r2SCAN gives YCu (Pm-3m) a density of states within about 0.4 eV of the Fermi energy of 0.620 states/eV per atom, a Voigt–Reuss–Hill shear modulus of 35.89 GPa, an E_VRH of 92.89 GPa, a C11 of 120.8 GPa, a C12 of 52.34 GPa and a C44 of 37.06 GPa. Experiment gives it a C11 of 113.4 GPa (300 K, experiment quoted from Morris et al. 2004), a C12 of 48.4 GPa (300 K, experiment quoted from Morris et al. 2004) and a C44 of 32.3 GPa (300 K, experiment quoted from Morris et al. 2004). PBE predicts that the Va_Zn^{0} defect in ZnMgO2 (P-4m2) (32-atom cell) has a total spin magnetic moment of the cell of 2 Bohr magnetons and a max. atomic spin moment m_s of 0.283 Bohr magnetons. PBEsol predicts that SnCs2Br5Cl (I4mm) has a static ε_r of 6.9. HSE06@PBE predicts that the C_N defect (site 8 of 8) in Si5GeN8 (Cc) (1 in 16) has a calculated maximum bandgap in the neighbourhood of the Fermi energy of 2.879 eV, a calculated occupied-unoccupied gap of 2.082 eV, a total spin magnetic moment of the cell of 1 Bohr magnetons and a max. atomic spin moment m_s of 0.231 Bohr magnetons. r2SCAN predicts that a CoCuSr4N4(100) slab (C2/m) (12.4 Å film) has a conduction band minimum below the vacuum level of 1.71 eV. PBEsol gives a TaYO4(100) slab (I-4m2) (4.0 Å film) a conduction band minimum below the vacuum level of 2.72 eV. PET-OMat-S (machine-learned potential) predicts that gamma''-Ni3Nb (I4/mmm) has an E_form of -0.27 eV per atom. Experiment gives Ni3Nb (δ) a formation enthalpy of -130 kJ/mol. r2SCAN predicts that the Lu_Y defect in YB6 (Pm-3m) (1 in 8) has a ΔE_sub of 0.83 eV. PBE+D3(BJ) predicts that MoWS3Se (Cm) has a hole effective mass (harmonic mean over directions) of 0.721 m_e. r2SCAN predicts that a Ge3Si(11-20) slab (P3m1) (10.0 Å film, hydrogen-capped) has an ionisation energy of 4.72 eV. HSEsol predicts that a neutral B vacancy in wurtzite BP (P63mc) (36-atom cell) has a calculated maximum bandgap in the neighbourhood of the Fermi energy of 0.818 eV and a calculated occupied-unoccupied gap of 0.000 eV. As measured, undoped BP (adamantine, F-43m) has a band gap of 2.0 eV (300 K). r2SCAN predicts that the Va_Se^{0} defect (site 1 of 2) in Zn2SSe (R3m) (32-atom cell) has an average outward displacement of the defect's nearest neighbors of -0.147 Å and a largest displacement of a host atom of 0.727 Å. rev-vdW-DF2 predicts that In6Se5S (Cm) has an E_form of -0.50 eV per atom. HSE06@PBE predicts that a MgSiO3(100) slab (C2/m) (6.3 Å film) has a calculated min. direct gap of 6.720 eV. As measured, bulk MgSiO3 (enstatite, Pbca) has a band gap of 8.8 eV (300 K, normal-incidence specular reflectance). rev-vdW-DF2 gives a sheet of WMoS2Te2 (Cm) (2 layers) a hole effective mass (harmonic mean over directions) of 1.815 m_e. EAM (force field) predicts that a NiMo(100) slab (P4/nmm) (11.0 Å film) has a surface energy γ of 2.18 J/m^2. r2SCAN gives a Ni3S2(10-11) slab (R32) (12.2 Å film) a WF of 4.68 eV. PBEsol predicts that a MnCuSrAs2(100) slab (I-4m2) (8.1 Å film) has a WF of 3.99 eV. HSE03 gives Cd5SeTe4 (Cm) a calculated maximum bandgap in the neighbourhood of the Fermi energy of 1.134 eV and a calculated occupied-unoccupied gap of 1.134 eV. Experimentally, Cd5SeTe4 (alloy, F-43m) has a band gap of 1.43 eV (photoluminescence). PBEsol predicts that TaAsO5 (P4/nmm) has a calculated maximum bandgap in the neighbourhood of the Fermi energy of 3.508 eV and a calculated occupied-unoccupied gap of 3.508 eV. PW91 predicts that Zr3Ru3V2Si (P-6) (remark: doubtful: it includes the strain energy of another functional's geometry) has an enthalpy of mixing ΔH_mix from the P-62m end members ZrRuSi and ZrRuV of 25.97 meV atom⁻¹. PBE predicts that a Cd5STe4(11-20) slab (R3m) (6.7 Å film) has a conduction band minimum below the vacuum level of 3.30 eV. PBEsol predicts that a GaCuSeTe(010) slab (Cc) (8.2 Å film) has a mean nearest-neighbor separation of 2.414 Å, an extent of the slab's atomic coordinates along the surface normal of 6.821 Å and a shortest interatomic distance of 2.322 Å. r²SCAN+rVV10 gives the Hf_Ta^{0} defect in TaHfSe4 (P-3m1) (24-atom cell, from the pure elements) (remark: doubtful: it includes the strain energy of another functional's geometry) a formation enthalpy of -1.91 eV.